Simulation summary

crystal	space group	system	observed	functional	remark	result
TiScLa2O6	P4/mmm	-	-	PET-OMat-S (machine-learned potential)	-	lowest zone-centre optic mode frequency (negative when imaginary) -116.1 cm^-1
La5In3	P63/mcm	-	-	DFT (PBE)	doubtful: it relaxed to a cell whose proportions differ from the given one's by over 8%	V/N 34 Å³ per atom
Hf3Co3Ge2Si	P-62m	on the lattice of Ti3Co3Ge2Si	-	DFT (PBEsol)	-	electronic density of states near the Fermi level (within about 0.2 eV) 0.641 states/eV per atom
TiHf2CN2	P-3m1	-	-	SevenNet-0 (machine-learned potential)	-	lowest zone-centre optic mode frequency (negative when imaginary) 100.8 cm^-1
SiGe	R-3m	+2% uniaxial strain along [11-20]	Si0.5Ge0.5 (alloy, amorphous): optical gap 1.43 eV (film, hydrogenated a-Si,Ge:H, about 50 at.% Ge, magnetron sputtered, Tauc plot)	GW (G₀W₀@PBE)	-	theoretical VBM–CBM gap 0.8 eV
Nb2Ti5C3N4	R3m	-	-	r2SCAN meta-GGA	-	V/N 10 Å³ per atom
GeBi2Sb2Se7	P3m1	biaxially strained by +1% in the (0001) plane, cell otherwise fixed	-	HSE06@PBE	doubtful: the step to a band edge, which was taken from another method's bands, may not hold here	theoretical lowest direct bandgap 0.358 eV
CuAu-I ordered InGaAs2	-	ε_biax = -1% in the (001) plane	-	PET-OMat-S (machine-learned potential)	without LO-TO splitting	highest optical phonon frequency at Γ 233 cm^-1
PdCo	P-6m2	under uniaxial strain of +2.4% in the [11-20] direction	-	PET-OMat-S (machine-learned potential)	-	energy relative to the unstrained structure 4.206 meV atom⁻¹; tension-positive uniaxial stress 3.922 GPa
Sn2LaKO6	P4/mmm	-	-	PET-OMat-S (machine-learned potential)	-	V/N 14 Å³ per atom
Co3Ir	P-6m2	-	-	DFT (PBEsol)	-	electronic density of states near the Fermi level (within about 0.2 eV) 1.125 states/eV per atom; average Fermi velocity 2.943 10⁵ m/s; spin polarisation near the Fermi level -13.10 %; highest spin magnetic moment among all atomic sites 1.774 μ_B
AlGa2InS6	R3	-	-	DFT (PBEsol)	-	V/N 19 Å³ per atom
MgB2C2	P-3m1	-	-	PET-OMAD-S (machine-learned potential)	-	E_form 0.0 eV atom⁻¹
SiCO4	C2	-	-	SevenNet-0 (machine-learned potential)	-	E_form -1.9 eV atom⁻¹
SiSn	Pmma	-2.4% biaxial strain in the (001) plane	-	PET-MAD-S 1.6 (machine-learned potential)	-	energy relative to the unstrained structure 9.613 meV atom⁻¹; average of the two in-plane principal stresses (tension taken as positive) -2.386 GPa
PtZrS2Se2	-	freestanding sheet	-	r2SCAN meta-GGA	-	lowest zone-centre optic mode frequency (negative when imaginary) 69.07 cm^-1
In4SeS3	Pm	-	-	DFT-LDA	-	theoretical VBM–CBM gap 0.5 eV
Ga2InScO6	R3	-	-	DFT (PBE)	without LO-TO splitting	highest optical phonon frequency at Γ 626 cm^-1
SnPtSe4	-	sheet, -2% biaxial strain in its plane	-	DFT (PBEsol)	-	theoretical VBM–CBM gap 0.7 eV
cubic germanium(II) sulfide	Fm-3m	-	GeS (Pnma): volume 20.48 Å³/atom (diffraction)	DFT (PBEsol)	-	V/N 19 Å³ per atom
W2O3S3	Cmm2	-	-	PET-OMat-S+D3(BJ) (machine-learned potential)	doubtful: it relaxed to a cell whose proportions differ from the given one's by over 8%	V/N 24 Å³ per atom
Ga4ZnCdO8	F-43m	-	-	DFT (PBEsol)	-	compression modulus 178 GPa
Pb2Si2Se3Te3	Cm	-	-	rVV10	-	V/N 29 Å³ per atom
Pb4Mg2S5Se	P3m1	cell parameters taken from Mg2Hg4S5Se	-	DFT (PBE)	-	direction-averaged hole mass m_h (harmonic mean) 0.631 m_0
LiBr2F	P4/mmm	-	-	DFT-LDA	without LO-TO splitting	highest optical phonon frequency at Γ 280 cm^-1
GaAuSi	F-43m	-	-	RPBE	-	E_form 0.1 eV atom⁻¹
MnHfCaSrO6	Pmmm	-	-	MACE-MPA-0 (machine-learned potential)	without LO-TO splitting	highest optical phonon frequency at Γ 783 cm^-1
AgAuCd2	Fm-3m	cell parameters taken from Mg2AuAg	-	DFT-LDA	-	electronic density of states near the Fermi level (within about 0.2 eV) 0.231 states/eV per atom; average Fermi velocity 15.04 10⁵ m/s
Ir3La	R-3m	under uniaxial strain of +2% in the [1-100] direction	-	MACE-MPA-0 (machine-learned potential)	-	V/N 19 Å³ per atom
Pb3SSe2	P-3m1	-	-	DFT (PBEsol)	-	theoretical lowest direct bandgap 0.174 eV
CuSe	P63/mmc	started as NiAs type	CuSe (hexagonal, P63/mmc): formation enthalpy -40 kJ/mol	PBEsol+D3(BJ)	doubtful: it includes the strain energy of another functional's geometry	E_form -0.1 eV atom⁻¹
B2 AuY	Pm-3m	-	-	DFT (PBEsol)	-	elastic tensor component C44 38.32 GPa; isotropic Poisson ratio (VRH) 0.333; longitudinal sound speed in the polycrystalline material 3.692 km s⁻¹; transverse elastic wave velocity in the polycrystal 1.846 km s⁻¹; Debye temperature (elastic) 218.8 K